DFT results

At the GGA-PBEsol level, Mn6GaSn (space group P-6m2) (-0.8% uniaxial strain along [0001]) shows a mean ε_trans of 0.160 %.
According to GGA-PBEsol, MgAl2O4 (space group R3m) has a volume per atom of 9.5 A^3/atom. Experimentally, MgAl2O4 (Fd-3m) has a volume of 9.45 Å³/atom (diffraction).
According to MACE-MPA-0 (machine-learned potential), Ba2NbZrO6 (space group P4/mmm) has a G_Hill of 76.98 GPa, a polycrystalline Young's modulus (Hill) of 197.5 GPa, a C11 of 284.8 GPa, a C12 of 84.89 GPa, a C13 of 86.01 GPa and a C33 of 279.1 GPa.
At the GGA-PBEsol level, Hg3AsSe4I (space group P6_3mc) (at 4.5 gigapascals) shows a volume per atom of 24.9 A^3/atom.
According to GGA-PBE, ordered Ba0.5Sr0.5TiSe3 (space group P4/mmm) (at 4 gigapascals) has a dilatation ΔV/V of -5.649 %.
At the HSE06@PBE level, bixbyite Ga2O3 shows a computed Eg of 3.74 eV. When Ga2O3 (C2/m) is measured, the band gap is 4.8 eV.
At the GGA-PBE level, fcc Co shows an electronic density of states near the Fermi level (within about 0.2 eV) of 1.130 states/eV per atom, a ⟨vF⟩ of 3.823 10⁵ m/s, a spin polarization near the Fermi level of -73.63 %, a maximum atom-resolved spin moment of 1.698 μB, a G_Hill of 100.8 GPa and a polycrystalline Young's modulus (Hill) of 262.7 GPa. Experiment gives it a Young's modulus of 199.7 GPa (β (fcc), 298 K). Experiment gives Co (P63/mmc) a shear modulus of 76.5 GPa. Experiment gives Co (cubic close-packed (fcc), nanocrystalline, Fm-3m) an ordered moment of 1.8 μB (film, 21.6 nm, for Co, 300 K, SQUID magnetometry).
According to PET-OMAD-S (machine-learned potential), ordered Zr0.5Hf0.5O2 (space group Cmmm) has a volume per atom of 12.5 A^3/atom.
At the r²SCAN level, In2FeF4 (space group I4/mmm) shows a spin polarization near the Fermi level of -93.41 % and a maximum atom-resolved spin moment of 3.476 μB.
At the PBE+D3(BJ) level, TiS2 (space group P-3m1) ((0001)-plane biaxial strain: -1.2%) shows a volume per atom of 17.6 A^3/atom. Experiment gives unstrained TiS2 (P-3m1) a volume of 18.96 Å³/atom (diffraction).
According to GGA-PBEsol, CaH2 (space group Fm-3m) (at 4.5 GPa) has a volume per atom of 11.9 A^3/atom. In the lab, CaH2 (Pnma) at ambient pressure shows a volume of 12.25 Å³/atom (150 K, diffraction).
According to r2SCAN+SOC, NbSi6C7 (space group R3m) (+2% biaxial strain in the (0001) plane) has an electronic density of states near the Fermi level (within about 0.4 eV) of 0.153 states/eV per atom.
At the PET-OMat-S (machine-learned potential) level, GaIn2AsSb2 (space group P3m1) shows a volume per atom of 32.1 A^3/atom.
According to rev-vdW-DF2, GeS (space group Pnma) (constrained to the GeSe lattice) has an average nearest-neighbour interatomic distance of 2.442 Å and a ⟨d⟩ from the S site to its 3 NNs of 2.499 Å.
At the GGA-PBEsol level, ordered CdSe0.5Te0.5 (space group P4/mmm) shows a lowest zone-centre optic mode frequency (negative when imaginary) of 15.20 cm⁻¹.
At the GGA-PBE level, CoAgZn2 (space group P4/mmm) (+1% equibiaxial strain in (001), other strain components zero) (remark: doubtful) shows an electronic density of states near the Fermi level (within about 0.2 eV) of 0.513 states/eV per atom.
According to GGA-PBEsol, AgCu2Al (space group F-43m) has a volume per atom of 13.5 A^3/atom.
At the PET-OMat-S (machine-learned potential) level, Ca3PBi (space group Pm-3m) (remark: without LO-TO splitting) shows a highest-frequency Γ mode without LO–TO splitting of 344 cm⁻¹.
At the PET-MAD-S 1.6 (machine-learned potential) level, ZrVCSn (space group Pmm2) shows a formation energy from the elements of 0.59 eV atom⁻¹.
According to GGA-PBE, ordered Sn0.5Si0.5O2 (space group I4_1md) (+1% strain along [001], no Poisson relaxation) has a me* of 0.25 m₀.
According to SevenNet-0 (machine-learned potential), Fe2CoPd (space group P-6m2) has a G_Hill of 34.48 GPa, a polycrystalline Young's modulus (Hill) of 97.32 GPa, a C11 of 203.6 GPa, a C12 of 171.8 GPa, a C13 of 132.1 GPa and a C33 of 409.6 GPa.
At the GGA-PBE level, Au3Ag3Sn2 (space group Pm) shows a formation energy from the elements of -0.07 eV atom⁻¹.
At the SevenNet-0 (machine-learned potential) level, rhombohedral KNbO3 (at 2 gigapascals) (remark: without LO-TO splitting) shows a highest-frequency Γ mode without LO–TO splitting of 568 cm⁻¹. In experiments on KNbO3 (R3m) at ambient pressure, the highest zone-centre phonon is 600 cm⁻¹ (A1(TO) frequency).
At the GGA-PBEsol level, CaCr2PAs (space group I4mm) shows a mass per unit volume of 5.188 g/cm³, an average nearest-neighbour interatomic distance of 2.455 Å, an a-axis lattice constant of 3.871 Å, a lattice constant c of 10.68 Å and a ⟨d⟩ from the Cr site to its 4 NNs of 2.338 Å.
According to RPBE, HfTiMoN3 (space group P3m1) has an electronic density of states near the Fermi level (within about 0.2 eV) of 0.534 states/eV per atom.
At the rev-vdW-DF2 level, PbSSe4 (space group Pmn2_1) shows a formation energy from the elements of 0.00 eV atom⁻¹.
According to WC, CoAgCu2Al6 (space group P3m1) (under +4.5% shear between [1-100] and [11-20]) has an electronic density of states near the Fermi level (within about 0.2 eV) of 0.205 states/eV per atom.
According to r2SCAN+rVV10, Pb2NbSnO6 (space group I4/m) has an electronic density of states near the Fermi level (within about 0.2 eV) of 0.568 states/eV per atom.
According to GLLB-SC, WSSe (space group Cm) has a me* of 0.52 m₀.
According to PET-MAD-S 1.6 (machine-learned potential), HfN (space group P6_3/mmc) has a lowest zone-centre optic mode frequency (negative when imaginary) of 132.4 cm⁻¹.
According to RPBE, FeCoPdNi (space group Pmmm) has an electronic density of states near the Fermi level (within about 0.2 eV) of 0.668 states/eV per atom, a spin polarization near the Fermi level of -58.56 % and a maximum atom-resolved spin moment of 2.872 μB.
According to DFT-LDA, TaW3Mo2 (space group Cm) has an electronic density of states near the Fermi level (within about 0.2 eV) of 0.422 states/eV per atom.